Cr3Ga3Al6Si in P63/mmc by PBE → volume per atom 14.8 Å³/atom
orthorhombic TiAu3Al8 in C222 by MACE-MPA-0 (machine-learned potential) → volume per atom 17.9 Å³/atom
tetragonal Ga3PAs2 in I-4m2 by GFN1-xTB (tight binding) → volume per atom 23.5 Å³/atom
triclinic YGeVO5 in P-1 by PBE+U → volume per atom 12.3 Å³/atom
orthorhombic VNi3Si8 in Cmmm by PET-OMat-S (machine-learned potential) → volume per atom 13.8 Å³/atom
H4MnO2Cl2 in C2/m by PBE → volume per atom 14.0 Å³/atom [observed: volume = 13.22 Å³/atom (diffraction)]
rhombohedral antimony in R-3m by PBEsol → volume per atom 29.9 Å³/atom [observed: volume = 30.14 Å³/atom (diffraction)]
tetragonal ordered Ta0.5Nb0.5N in P4/mmm by PET-OMat-S (machine-learned potential) → volume per atom 10.9 Å³/atom
Sc2In2AlGaN6 in Pm, +1% biaxial strain in the (010) plane by PET-MAD-S 1.6 (machine-learned potential) → volume per atom 11.0 Å³/atom
orthorhombic SnGe2S3 in Immm by PBE → volume per atom 21.7 Å³/atom
trigonal Pd3AgCuIn in P3m1 by PBEsol → volume per atom 15.2 Å³/atom
rhombohedral CuSbOSe in R3m, at 4 GPa by PBEsol → volume per atom 17.2 Å³/atom
trigonal ordered In0.5Ga0.5Se in P-3m1, (0001) biaxial strain, ε = -2.4% by PET-OMAD-S+D3(BJ) (machine-learned potential) → volume per atom 24.3 Å³/atom
tetragonal ordered Zr0.5Ti0.5N in P4/mmm by SevenNet-l3i5 (machine-learned potential) → volume per atom 11.1 Å³/atom
orthorhombic AuCuSn8 in C222 by PBEsol → volume per atom 24.0 Å³/atom
GeBiSbTe4 in C2/m, +0.5% biaxial strain in the (010) plane by PBEsol → volume per atom 29.8 Å³/atom